DFT results

MoFeRuZn (F$\bar{4}$3m) by DFT (r2SCAN) -> plasma energy ħω_p 2.30 eV, v$_F$,rms 1.91 ×10⁵ m/s, interconnect figure of merit ρλ 20.3 ×10⁻¹⁶ Ω m²
Ba$_4$Pt (Pm$\bar{3}$m) by DFT (r2SCAN) -> plasma energy ħω_p 2.56 eV, v$_F$,rms 3.87 ×10⁵ m/s, interconnect figure of merit ρλ 30.6 ×10⁻¹⁶ Ω m²
A15 trivanadium silicide by DFT (r2SCAN) -> plasma energy ħω_p 3.37 eV, v$_F$,rms 2.17 ×10⁵ m/s, interconnect figure of merit ρλ 10.1 ×10⁻¹⁶ Ω m², spin polarization of the current -42 % [lab value: plasma energy = 3.4 eV (Drude fit to optical constants)]
Au$_4$Zn$_3$Ga (I4/mmm) by DFT (r2SCAN) -> plasma energy ħω_p 8.08 eV, v$_F$,rms 13.4 ×10⁵ m/s, interconnect figure of merit ρλ 10.4 ×10⁻¹⁶ Ω m², minimum unscreened plasma frequency 7.02 eV, highest plasma frequency ω$_p$ in any direction 8.56 eV, resistivity × MFP along the best axis 9.57 ×10⁻¹⁶ Ω m²
Mg$_2$Al$_3$Si$_2$ (C2/m) by DFT (r2SCAN) -> plasma energy ħω_p 6.42 eV, v$_F$,rms 9.57 ×10⁵ m/s, interconnect figure of merit ρλ 12.0 ×10⁻¹⁶ Ω m², minimum unscreened plasma frequency 5.06 eV, highest plasma frequency ω$_p$ in any direction 7.04 eV, resistivity × MFP along the best axis 10.2 ×10⁻¹⁶ Ω m²
VCoPdPt (I$\bar{4}$m2) by DFT (r2SCAN) -> plasma energy ħω_p 3.90 eV, v$_F$,rms 3.99 ×10⁵ m/s, interconnect figure of merit ρλ 14.6 ×10⁻¹⁶ Ω m², minimum unscreened plasma frequency 3.90 eV, highest plasma frequency ω$_p$ in any direction 3.91 eV, resistivity × MFP along the best axis 13.8 ×10⁻¹⁶ Ω m²
Ni$_8$Si$_2$B (C2/m) by DFT (r2SCAN) -> plasma energy ħω_p 3.37 eV, v$_F$,rms 2.69 ×10⁵ m/s, interconnect figure of merit ρλ 12.8 ×10⁻¹⁶ Ω m², minimum unscreened plasma frequency 2.74 eV, highest plasma frequency ω$_p$ in any direction 4.04 eV, resistivity × MFP along the best axis 9.15 ×10⁻¹⁶ Ω m²
NiPtZn$_2$ (Pmmn) by DFT (r2SCAN) -> plasma energy ħω_p 6.41 eV, v$_F$,rms 7.63 ×10⁵ m/s, interconnect figure of merit ρλ 9.57 ×10⁻¹⁶ Ω m², minimum unscreened plasma frequency 5.48 eV, highest plasma frequency ω$_p$ in any direction 6.97 eV, resistivity × MFP along the best axis 7.67 ×10⁻¹⁶ Ω m²
Hf4AlGe (P4/mcc) by DFT (r2SCAN) -> plasma energy ħω_p 3.36 eV, v$_F$,rms 3.74 ×10⁵ m/s, interconnect figure of merit ρλ 17.5 ×10⁻¹⁶ Ω m², minimum unscreened plasma frequency 2.91 eV, highest plasma frequency ω$_p$ in any direction 4.12 eV, resistivity × MFP along the best axis 11.4 ×10⁻¹⁶ Ω m²
Mg2Au6Sn (C2/m) by DFT (r2SCAN) -> plasma energy ħω_p 6.21 eV, v$_F$,rms 9.77 ×10⁵ m/s, interconnect figure of merit ρλ 13.2 ×10⁻¹⁶ Ω m², minimum unscreened plasma frequency 5.97 eV, highest plasma frequency ω$_p$ in any direction 6.57 eV, resistivity × MFP along the best axis 11.6 ×10⁻¹⁶ Ω m²
La5Mg4Ga4 (I4/m) by DFT (r2SCAN) -> plasma energy ħω_p 2.27 eV, v$_F$,rms 2.93 ×10⁵ m/s, interconnect figure of merit ρλ 30.8 ×10⁻¹⁶ Ω m², minimum unscreened plasma frequency 2.10 eV, highest plasma frequency ω$_p$ in any direction 2.57 eV, resistivity × MFP along the best axis 24.4 ×10⁻¹⁶ Ω m²
BaSrAs2 (Cm) by r²SCAN+rVV10 -> plasma energy ħω_p 0.23 eV, v$_F$,rms 2.05 ×10⁵ m/s, minimum unscreened plasma frequency 0.17 eV, highest plasma frequency ω$_p$ in any direction 0.29 eV